First-principles data

Within PET-OMAD-S (machine-learned potential), Sn2SbI [P-6m2] (remark: without LO-TO splitting) is found to have a top zone-centre optical mode of 143 cm⁻¹.

hexagonal close-packed Sr was studied in DFT (r2SCAN), where its incompressibility equals 12 GPa. Measurements on Sr (fcc, Fm-3m) find a bulk modulus of 11.6 GPa.

Within PET-OMAD-S (machine-learned potential), cubic perovskite KSnI3 [Pm-3m] is found to have a cell volume per atom of 45.3 A^3/atom.

Within rev-vdW-DF2, MoVS4 [P-6m2] (at 1.5 GPa) is found to have a DOS within ~0.2 eV of E_F of 0.371 states/eV per atom, a spin polarization around the Fermi energy of -33.01 % and a largest atomic spin magnetic moment of 0.608 μ_B.

TaTiO4 [P-421m] was studied in MACE-MPA-0 (machine-learned potential), where its C44 equals 77.54 GPa, its VRH Poisson's ratio equals 0.325, its isotropic aggregate V_P equals 6.481 km/s, its polycrystalline shear wave velocity equals 3.301 km/s and its elastic Debye temperature θ_D equals 488.1 K.

Within DFT-PBEsol, Pb2AsVO6 [Pmm2] (cell parameters taken from Pb2AsTaO6) is found to have a magnetic moment of 0.02 Bohr magnetons per atom.

Within DFT-PBE, Ba2YNbO6 [Fm-3m] (on the lattice of Ba2ScNbO6) is found to have a mean nearest-neighbour distance of 2.186 Å and a mean distance d_avg of the 6 nearest atoms from the Y site of 2.182 Å.

Within hybrid DFT (HSE06), diamond (C) is found to have a calculated min. direct gap of 7.034 eV. When it is measured, the smallest direct gap is 7.3 eV (ultraviolet reflectance with Kramers-Kronig analysis).